Calculated properties

PET-OMat-S (machine-learned potential) gives MgZn2-type ZrRe$_{2}$ a V/N of 17.6 Å3/atom.

PBE predicts that In$_{2}$AsP [P$\bar{4}$m2] has a V/N of 28.3 Å3/atom.

Experimentally, Ag (Fm-3m) has a volume of 16.87 Å³/atom (diffraction). SCC-DFTB (tight binding) gives elemental silver a V/N of 19.3 Å3/atom.

MACE-MPA-0 (machine-learned potential) gives LiCu [P4/mmm] a V/N of 13.0 Å3/atom.